First-principles data

We ran r2SCAN on LaMnRuSi2 [I-4m2] and found that its mean atomic volume is 17.8 Å³ per atom.
When Na2SeO3 (sodium selenite) [P21/c] is calculated with r2SCAN, the mean atomic volume is 13.7 Å³ per atom. As measured, Na2SeO3 (P21/c) has a volume of 14.03 Å³/atom (293 K, diffraction).
We ran r2SCAN+U on Sr2Ca6Mn8O21 [P1] and found that its mean atomic volume is 11.9 Å³ per atom.
We ran r2SCAN+rVV10 on RhTe6Cl3 [R-3c] and found that its mean atomic volume is 29.0 Å³ per atom.
When La3Bi2Sb [Immm] is calculated with r2SCAN+rVV10, the mean atomic volume is 35.8 Å³ per atom.
When Cr4Mn2Ga3C3 [C2/c] is calculated with r2SCAN, the mean atomic volume is 11.5 Å³ per atom.
When CaFeZn2H8 [P-3] is calculated with r2SCAN, the mean atomic volume is 8.3 Å³ per atom.
When CeAg2Ge2 [I4/mmm] is calculated with r2SCAN, the mean atomic volume is 20.5 Å³ per atom. Measurements on CeAg2Ge2 (I4/mmm) find a volume of 20.30 Å³/atom (diffraction).
We ran r2SCAN+rVV10 on CsRb3Np2S6 [C2/m] and found that its mean atomic volume is 30.6 Å³ per atom.
We ran r2SCAN+U+rVV10 on Cs3TlCo2Br8 [P-3m1] and found that its mean atomic volume is 38.0 Å³ per atom.
We ran r2SCAN on Sc3AuC [Imma] and found that its mean atomic volume is 17.9 Å³ per atom.
When Li6GeI8 [Fm-3m] is calculated with r2SCAN+rVV10, the mean atomic volume is 28.4 Å³ per atom.